When the (110) GaMnNiRh surface (space group F-43m) (8.3 Å film) is calculated with r2SCAN+rVV10, the magnetization M is 1.19 μB per atom. We ran r²SCAN on the (100) surface of NiTe (nickel monotelluride) (space group I4/m) (9.0 Å film) and found that its E_vac − EF is 4.57 eV. We ran GGA-PBEsol on the (11-20) AsCa2Cu2Sb surface (space group P-6m2) (4.3 Å film) and found that its surface formation energy is 0.96 J m⁻². When the (11-20) Al3InP2Sb2 surface (space group P3m1) (10.4 Å film) is calculated with HSE, the calculated minimum direct band gap is 1.740 eV. When Ag5Sc4Zr (space group P4/mmm) is calculated with r2SCAN+SOC (remark: doubtful: it includes the strain energy of another functional's geometry), the E_form is -0.22 eV/atom. We ran HSE12+SOC on the (100) AuBaSn3 surface (space group I4mm) (5.0 Å film) and found that its density of electronic states g(E) within roughly 0.2 eV on either side of the Fermi level is 0.525 states/eV per atom. We ran HSE on the (11-20) In3N5Sc2 surface (space group R3m) (7.0 Å film) and found that its average distance from each atom to its closest neighbor is 2.055 Å, its extent of the slab's atomic coordinates along the surface normal is 5.409 Å and its shortest nearest-neighbor distance is 1.979 Å. When Re substituting for Ge (site 1 of 2) in Ge (space group P43212) (1 in 48) is calculated with B1WC (remark: doubtful), the calculated maximum bandgap in the neighbourhood of the Fermi energy is 0.634 eV and the calculated HOMO-LUMO gap is 0.634 eV. We ran r2SCAN+SOC on AuGeLaSr (space group F-43m) and found that its density of electronic states g(E) within roughly 0.4 eV on either side of the Fermi level is 0.293 states/eV per atom. When a neutral vacancy on the Sr sublattice in As3Cu4GeSr2 (space group P-4m2) (30-atom cell) is calculated with r²SCAN, the density of electronic states g(E) within roughly 0.4 eV on either side of the Fermi level is 0.355 states/eV per atom. We ran HSE on the (100) surface of FeCo5Zn2 (space group I4/mmm) (7.9 Å film) (remark: doubtful: it includes the strain energy of another functional's geometry) and found that its surface formation energy is 1.73 J m⁻². We ran GGA-PBEsol on K2Li2PbO4 (space group C2/m) and found that its calculated band-gap energy is 1.63 eV. We ran vdW-DF2 on CdZn3S3Te (space group Imm2) and found that its calculated band-gap energy is 0.24 eV. When SeTe2Zn3 (space group P6_3mc) is calculated with r²SCAN, the electron band mass is 0.14 m_0. We ran Buckingham (force field) on brookite titanium(IV) oxide (space group Pbca) and found that its atomic volume is 10.6 Å³/atom. Experiment gives it a volume of 10.72 Å³/atom (diffraction). When Sb on the Se site in S3SeZn4 (space group P6_3mc) (1 in 6) is calculated with r²SCAN, the ΔE_sub is 2.83 eV. When a neutral Ni-on-Pt antisite (site 3 of 3) in La2Pt4NiGa3 (space group P-4m2) (30-atom cell, from the pure elements) is calculated with MACE-MPA-0 (machine-learned potential), the defect formation enthalpy ΔHf is 0.93 eV. When CHf2Zn (space group R-3m) is calculated with PET-MAD-S 1.6 (machine-learned potential), the E_form is -0.69 eV/atom. We ran GGA-PBEsol on Mn2FeNi (space group I-4m2) (remark: doubtful; without LO-TO splitting) and found that its highest-frequency Γ mode without LO–TO splitting is 282 cm^-1. We ran r2SCAN+rVV10 on a 2D sheet of As2O3 (arsenious oxide) (space group C2) (3 layers) and found that its EA is 2.15 eV. When Mg on the Pb site in galena (lead monosulfide) (1 in 16) is calculated with HSE, the calculated maximum bandgap in the neighbourhood of the Fermi energy is 0.838 eV and the calculated HOMO-LUMO gap is 0.838 eV. In the lab, undoped PbS (Fm-3m) shows a band gap of 0.4 eV (298 K). When pyrite-type GeN2 (space group Pa-3) is calculated with DFT-LDA (remark: doubtful: it includes the strain energy of another functional's geometry), the E_form is -0.21 eV/atom. We ran GGA-PBEsol on Bi on the Si site in BaCaCu2Si2 (space group P-3m1) (1 in 8) (remark: doubtful) and found that its ΔE_sub is -0.32 eV. When the (001) Fe4Si2Zr surface (space group P4_2/mnm) (3.7 Å film) is calculated with GGA-PBEsol, the density of electronic states g(E) within roughly 0.2 eV on either side of the Fermi level is 1.179 states/eV per atom, the spin polarization near EF is -17.33 % and the max. atomic spin moment ms is 2.082 μ_B.